CaTlBr3 (space group P21/m); HSE; calculated smallest valence-to-conduction band gap at the same k-point: 4.685 eV; m_h* (harmonic average over directions): 0.967 m_e
ZrTiO4 (space group I41md); HSEsol; calculated smallest valence-to-conduction band gap at the same k-point: 4.111 eV [lab value: ZrTiO4 (alloy, Pbcn): band gap 3.65 eV (diffuse reflectance at room temperature)]
ZnPS3 (space group R-3); rev-vdW-DF2; calculated smallest valence-to-conduction band gap at the same k-point: 2.474 eV
α-Ga2O3 (space group R-3c), (0001) surface, 9.0 Å film; r²SCAN; calculated smallest valence-to-conduction band gap at the same k-point: 3.551 eV [lab value: bulk Ga2O3 (corundum, R-3c): smallest direct gap 5.32 eV]